Computed values

Y2C3N6 (C2/m), Mn substituting for Y, 1 in 6 by PBEsol => calculated largest energy gap near the Fermi level 0.606 eV, calculated E_LUMO − E_HOMO 0.321 eV
LiScI4 (C2/m), S substituting for I (next to 1 Li and 2 Sc), 1 in 24 by rVV10 => calculated largest energy gap near the Fermi level 1.303 eV, calculated E_LUMO − E_HOMO 0.000 eV
InAsS4 (I-4) by MS0 => calculated largest energy gap near the Fermi level 2.556 eV, calculated E_LUMO − E_HOMO 2.556 eV
ordered Cd0.75Zn0.25S0.5Te0.5 (Pmm2), neutral tellurium antisite on the cadmium site (next to 4 S), 32-atom cell by r2SCAN => calculated largest energy gap near the Fermi level 0.425 eV, calculated E_LUMO − E_HOMO 0.425 eV
MgCd2S3 (Cm), neutral sulfur vacancy defect (site 3 of 6), 36-atom cell by r2SCAN => calculated largest energy gap near the Fermi level 2.454 eV, calculated E_LUMO − E_HOMO 2.454 eV
Na3NbS2Se2 (Fmm2), Sb substituting for Se, 1 in 8 by HSE06 => calculated largest energy gap near the Fermi level 0.817 eV, calculated E_LUMO − E_HOMO 0.725 eV, net spin magnetic moment per cell 1 μB, maximum spin magnetic moment on a single atom 0.467 μB
Mo3S4 (R-3), F substituting for S (4-fold site), 1 in 16 by HSE06 => calculated largest energy gap near the Fermi level 0.659 eV, calculated E_LUMO − E_HOMO 0.000 eV; vs expt.: undoped Mo3S4 (Mo6PbS8 type, R-3): band gap = 0 eV (a metal, no gap)
beta-mercury tetraborate, gallium substitutional on mercury, 1 in 4 by HSE06 => calculated largest energy gap near the Fermi level 3.642 eV, calculated E_LUMO − E_HOMO 1.382 eV, net spin magnetic moment per cell 1 μB, maximum spin magnetic moment on a single atom 0.263 μB
ZrGeO4 (I41/amd) by r2SCAN => calculated largest energy gap near the Fermi level 5.120 eV, calculated E_LUMO − E_HOMO 5.120 eV
Sr3InCrO6 (R-3c) by GW (G0W0@HSE06) (remark: not the ground state) => calculated largest energy gap near the Fermi level 3.784 eV, calculated E_LUMO − E_HOMO 3.784 eV
GaAl6PAs6 (R3m), neutral native phosphorus interstitial, 42-atom cell by HSE06 (remark: doubtful) => calculated largest energy gap near the Fermi level 0.259 eV
hexagonal GST-147 by HSE06 => calculated largest energy gap near the Fermi level 0.540 eV, calculated E_LUMO − E_HOMO 0.540 eV; vs expt.: GeSb4Te7 (amorphous): optical gap = 0.5 eV (film, optical transmission)
Ba2VO4 (P2_1/c), arsenic substitutional on oxygen (site 4 of 4), 1 in 16 by HSE06 => calculated largest energy gap near the Fermi level 2.176 eV, calculated E_LUMO − E_HOMO 2.176 eV, net spin magnetic moment per cell 3 μB, maximum spin magnetic moment on a single atom 0.762 μB
Mg3In2Ge3N8 (P-4), zinc substitutional on magnesium (site 1 of 2), 1 in 6 by PBEsol+D3(BJ) => calculated largest energy gap near the Fermi level 1.375 eV, calculated E_LUMO − E_HOMO 1.375 eV
Y2VO5 (C2/c), niobium substitutional on vanadium, 1 in 4 by AM05 => calculated largest energy gap near the Fermi level 3.101 eV, calculated E_LUMO − E_HOMO 0.000 eV
Sr2Zn2P3 (P-1), tin substitutional on phosphorus (4-fold site), 1 in 12 by PBE0 => calculated largest energy gap near the Fermi level 0.465 eV, calculated E_LUMO − E_HOMO 0.000 eV
CaV2O5 (P2_1/m), silver substitutional on vanadium, 1 in 8 by PBEsol (remark: doubtful) => calculated largest energy gap near the Fermi level 0.598 eV
ordered Mg0.5Zn0.5Ga2O4 (C2/m), neutral native oxygen interstitial, 28-atom cell by HSE06 => calculated largest energy gap near the Fermi level 3.748 eV, calculated E_LUMO − E_HOMO 3.748 eV; vs expt.: undoped Mg0.5Zn0.5Ga2O4 (alloy, spinel, Fd-3m): optical gap = 4.75 eV (single crystal, pseudo-direct, optical absorption)
Sc2InF7 (Cmmm), neutral native fluorine interstitial, 30-atom cell by r2SCAN => calculated largest energy gap near the Fermi level 2.280 eV, calculated E_LUMO − E_HOMO 1.255 eV
CaHCl2 (P-1), tellurium substitutional on chlorine (site 1 of 2), 1 in 20 by r2SCAN => calculated largest energy gap near the Fermi level 3.465 eV, calculated E_LUMO − E_HOMO 0.754 eV
Cd2Zn5S6Se (R3m), neutral selenium antisite on the zinc site (site 1 of 5), 42-atom cell by SCAN0 => calculated largest energy gap near the Fermi level 2.783 eV, calculated E_LUMO − E_HOMO 2.783 eV
MgCd3SeTe3 (Amm2), Cl substituting for Se, 1 in 4 by HSE06 => calculated largest energy gap near the Fermi level 1.402 eV, calculated E_LUMO − E_HOMO 0.000 eV
ordered Mg0.25Cd0.75Te (Amm2), copper substitutional on cadmium (site 1 of 2), 1 in 12 by WC => calculated largest energy gap near the Fermi level 0.946 eV, calculated E_LUMO − E_HOMO 0.000 eV
PbGeP2O8 (C2/c), indium substitutional on germanium, 1 in 4 by HSE06 => calculated largest energy gap near the Fermi level 5.323 eV, calculated E_LUMO − E_HOMO 0.189 eV, net spin magnetic moment per cell 1 μB, maximum spin magnetic moment on a single atom 0.143 μB
YAB (YAl3B4O12) (R32), zinc substitutional on aluminum, 1 in 6 by PBEsol => calculated largest energy gap near the Fermi level 5.119 eV, calculated E_LUMO − E_HOMO 0.000 eV; vs expt.: undoped YAl3B4O12 (R32): optical gap = 7.5 eV (ultraviolet transmission cutoff)
monoclinic lanthanum tantalate, carbon substitutional on oxygen (site 4 of 4), 1 in 16 by HSE06 => calculated largest energy gap near the Fermi level 2.334 eV, calculated E_LUMO − E_HOMO 2.334 eV, net spin magnetic moment per cell 2 μB, maximum spin magnetic moment on a single atom 1.104 μB
GeSi2 (Fmmm) by HSE06 => calculated largest energy gap near the Fermi level 0.618 eV, calculated E_LUMO − E_HOMO 0.618 eV
La2NiPtO6 (P2_1/c), neutral lanthanum vacancy defect, 40-atom cell by r²SCAN+rVV10 => calculated largest energy gap near the Fermi level 1.044 eV, calculated E_LUMO − E_HOMO 0.021 eV
Cd6SSe2Te3 (C222), neutral interstitial fluorine atom, 24-atom cell by HSE06 => calculated largest energy gap near the Fermi level 1.454 eV, calculated E_LUMO − E_HOMO 0.000 eV
lutetium pyrosilicate (P2_1/c) by DD-r²SCANH => calculated largest energy gap near the Fermi level 8.387 eV, calculated E_LUMO − E_HOMO 8.387 eV; vs expt.: Lu2Si2O7 (C2/m): optical gap = 7.15 eV (10 K, exciton peak in synchrotron VUV luminescence excitation)
LuCuO2 (P6_3/mmc), neutral interstitial helium atom, 32-atom cell by r²SCAN0 => calculated largest energy gap near the Fermi level 4.595 eV, calculated E_LUMO − E_HOMO 4.595 eV
Cs2Tl3Br5 (C2/m) by HSE06 => calculated largest energy gap near the Fermi level 3.710 eV, calculated E_LUMO − E_HOMO 3.710 eV